Computed values

compound	space group	system	functional	remark	result	expt.
monoclinic ordered Sn0.4Ge0.6Te	Cm	+1.6% (001) biaxial strain	PBE	-	largest Ge–ligand distance in the first coordination shell 3.424 Å; perpendicular strain ε_⊥ along the (001) normal -2.764 %	-
CdTe	-	-	PET-OMAD-S (machine-learned potential)	-	cell volume per atom 34.3 Å3/atom	volume = 34.01 Å³/atom (diffraction)
Hf3ZrO8	I-42m	-	GLLB-SC	doubtful	hole effective mass (harmonic mean over directions) 1.199 mₑ	-
cubic Br6Cs2Pt	Fm-3m	-	PBE	without LO-TO splitting	highest Γ-point phonon frequency 218 1/cm	-